Calculated properties

crystal & symmetry & case & method & remark & result & measured \\
\hline
Ni2AgSn & Fm-3m & +3% uniaxial strain along [111] & MS2 & - & density of states within about 0.2 eV of the Fermi level 0.530 states/eV per atom; mean Fermi velocity 6.572 10⁵ m/s & - \\
TaTiO4 & Cmmm & -0.75% biaxial strain in the (100) plane & PBE & - & net moment 0.12 μB per atom & - \\
Hf$_{4}$CN$_{3}$ & Cmmm, orthorhombic & +1.5% uniaxial deformation along [010] & rSCAN & - & calculated band gap 0.00 eV & - \\
TaNb$_{2}$C$_{3}$ & R32, rhombohedral & - & PBEsol & - & calculated band gap 0.00 eV & - \\
LiCuS$_{2}$ & Pnnm, orthorhombic & under biaxial strain of -4.5% in the (010) plane & PBEsol & - & longest distance from S to its first shell of neighbours 2.202 Å; strain normal to the (010) plane 4.706 % & - \\
Hf$_{2}$GeSiO$_{8}$ & I$\bar{4}$, tetragonal & under biaxial strain of -2.4% in the (110) plane & MACE-MPA-0 (machine-learned potential) & - & energy relative to the unstrained cell 14.07 meV/atom; mean in-plane stress, positive in tension -9.264 GPa & - \\
Sr$_{2}$PbSnO$_{6}$ & I4/m, tetragonal & - & PBE & - & lowest optical phonon at the zone centre (negative if imaginary) -111.2 cm⁻¹ & - \\
monoclinic MnSb$_{2}$S$_{4}$ & - & under biaxial strain of -1.5% in the (001) plane & r2SCAN+rVV10 & - & largest spin moment on one atom 4.375 μB; energy relative to the unstrained cell 2.733 meV/atom; mean in-plane stress, positive in tension -1.264 GPa & - \\
Ca$_{2}$BiNbO$_{6}$ & Amm2, orthorhombic & in the unit cell of Sr$_{2}$BiNbO$_{6}$ & AM05 & doubtful & hole mass (harmonic mean over directions) 2.641 m_e & - \\
β-PtO2 & Pnnm & -1.2% biaxial strain in the (001) plane & HSE06@PBE & - & calculated band gap 1.78 eV & PtO2 (P-3m1): band gap 1.8 eV (nanostructure, quoted from Jin et al.) \\
Mg2SnSiO6 & Cc & - & MACE-MPA-0 (machine-learned potential) & - & lowest optical phonon at the zone centre (negative if imaginary) 97.96 cm⁻¹ & - \\
CoRuAl$_{2}$ & P4/mmm, tetragonal & at a pressure of 6 GPa & PBE & - & volume 12.2 Å³ per atom & - \\
Cd$_{2}$STe & R$\bar{3}$m, rhombohedral & - & PBEsol & - & bulk modulus 67 GPa & - \\
Ca$_{2}$NCl (calcium nitride chloride) & P$\bar{3}$m1, trigonal & - & PBE & - & elastic constant C33 129.0 GPa; elastic constant C44 12.75 GPa & - \\
hexagonal tungsten disilicide & - & - & HSE06 & - & calculated band gap 0.46 eV & WSi2 (hexagonal, P6222): band gap 0.4 eV (film, thermal gap from intrinsic region above 800 K, metastable phase, sheet resistivity vs temperature) \\
Al$_{4}$SbAs$_{3}$ & P$\bar{4}$3m, cubic & -3% uniaxial deformation along [001] & GFN1-xTB (tight binding) & - & energy relative to the unstrained cell 2.489 meV/atom; uniaxial stress, positive in tension -1.098 GPa & - \\
BaSrHfTiO$_{6}$ & F$\bar{4}$3m, cubic & - & r2SCAN & - & energy of formation -3.53 eV per atom & - \\
thenardite (sodium sulfate) & Fddd, orthorhombic & - & PBE+D3(BJ) & - & lowest optical phonon at the zone centre (negative if imaginary) 84.98 cm⁻¹; mean electronic relative permittivity 2.261; long-wavelength refractive index (mean over directions) 1.504 & refractive index 1.485 (at 589 nm) \\
WMoS$_{4}$ & - & 2D slab, in-plane ε$_{xx}$ = ε$_{yy}$ = -0.5% & PBE & - & ionization potential 5.81 eV & - \\
CuBeCl$_{4}$ & P$\bar{4}$m2, tetragonal & - & PBE+D3(BJ) & - & density of states within about 0.2 eV of the Fermi level 0.586 states/eV per atom; spin polarisation near the Fermi level -9.69 %; largest spin moment on one atom 0.221 μB & - \\
AgCu$_{3}$O$_{2}$ & R$\bar{3}$m, rhombohedral & - & HSE06+D3(BJ) & - & calculated band gap 1.89 eV & - \\
LiOsO$_{3}$ (lithium osmate) & R$\bar{3}$c, rhombohedral & - & r2SCAN & - & lattice constant a 5.091 Å; lattice constant c 13.06 Å; density 8.334 g/cm³; mean distance to the nearest neighbour 1.909 Å; shortest distance from Li to its first shell of neighbours 1.901 Å; longest distance from Li to its first shell of neighbours 1.901 Å & a = 5.064, c = 13.211 Å (300 K, neutron powder diffraction) \\
InGa$_{2}$AlO$_{6}$ & R3, rhombohedral & under biaxial strain of -1% in the (0001) plane & PBE & - & energy relative to the unstrained cell 3.017 meV/atom; mean in-plane stress, positive in tension -4.373 GPa & - \\
Sr3ZrTi2O9 & P4/mmm & +1% biaxial strain in the (110) plane & MACE-MPA-0 (machine-learned potential) & - & volume 13.3 Å³ per atom & - \\
WMoS$_{2}$Se$_{2}$ & P3m1, trigonal & under biaxial strain of +1.5% in the (0001) plane & GFN1-xTB (tight binding) & - & hole mass (harmonic mean over directions) 0.651 m_e; energy relative to the unstrained cell 4.865 meV/atom; mean in-plane stress, positive in tension 2.758 GPa & - \\
graphite (carbon) & P6$_{3}$/mmc, hexagonal & [1$\bar{1}$00]–[11$\bar{2}$0] shear strain: +3.38% & vdW-DF-cx & - & lowest optical phonon at the zone centre (negative if imaginary) 55.43 cm⁻¹ & - \\
Al$_{8}$AsPSb$_{6}$ & Amm2, orthorhombic & - & PBEsol & doubtful & hole mass (harmonic mean over directions) 0.334 m_e & - \\
CoPtNi & P3m1, trigonal & - & optB88-vdW & - & density of states within about 0.2 eV of the Fermi level 1.167 states/eV per atom; mean Fermi velocity 3.291 10⁵ m/s; spin polarisation near the Fermi level -70.60 %; largest spin moment on one atom 1.776 μB & - \\
InAlPSb & Pmm2 & -1.5% biaxial strain in the (010) plane & HSE06 & - & calculated band gap 0.68 eV & - \\
CuAl$_{2}$ (copper dialuminide) & I4/mmm, tetragonal & - & PET-OMat-S (machine-learned potential) & - & energy of formation -0.10 eV per atom & CuAl2 (θ, I4/mcm): formation enthalpy -40.2 kJ/mol \\
marcasite-type ruthenium diantimonide & - & +2.4% equibiaxial strain in (001), other strain components zero & vdW-DF-C09 & without LO-TO splitting & top optical phonon 223 cm⁻¹ & - \\
IrPdCo$_{2}$Ge$_{4}$ & Pm, monoclinic & - & PET-OMat-S (machine-learned potential) & - & energy of formation -0.27 eV per atom & - \\